Calculated properties

Q: What does DFT (r2SCAN) give for rhombohedral ScInSe₂ [R3̄m, rhombohedral]?
A: The density is 5.17 g/cm³, the energy above competing phases is 40 meV/atom and the cohesive energy is 4.23 eV/atom.

Task: estimate the r2SCAN+rVV10 result for hexagonal CsCdBr₃.
Answer: volume 33.6 Å³/atom
Experimentally, CsCdBr3 (P63mc) has a volume of 34.87 Å³/atom (293 K, diffraction).

Q: What does DFT (r2SCAN) give for a (101̄1)-oriented surface of rhombohedral Ti₁₁RhB₂₄ [R3̄m, rhombohedral]?
A: The work function is 4.64 eV.

Q: What does DFT (r2SCAN) give for Be31NiO32 [Fmm2]?
A: The shear modulus is 128 GPa and the Young's modulus is 320 GPa.

Task: estimate the r2SCAN+rVV10 result for a (100)-oriented surface of tetragonal AgIn₂AsTe₂ [I4̄m2, tetragonal].
Answer: semilocal ionisation energy 4.93 eV and semilocal electron affinity 4.81 eV

Q: What does hybrid DFT (HSE06) give for monoclinic LiLa₂SbO₆ [P2₁/c, monoclinic]?
A: The theoretical least direct gap is 6.29 eV.

Task: estimate the DFT (r2SCAN) result for Hf8BN7 [Fm-3m].
Answer: density 13.43 g/cm³, cohesive energy 7.44 eV/atom and states at Fermi level 0.279 per eV per atom

Task: estimate the the study of adsorption in HSE06 (starting from r2SCAN+rVV10's structures) result for a (110)-oriented surface of orthorhombic Al₂Te₂Se [Imm2, orthorhombic].
Answer: adsorption energy of CO by HSE06 -0.52 eV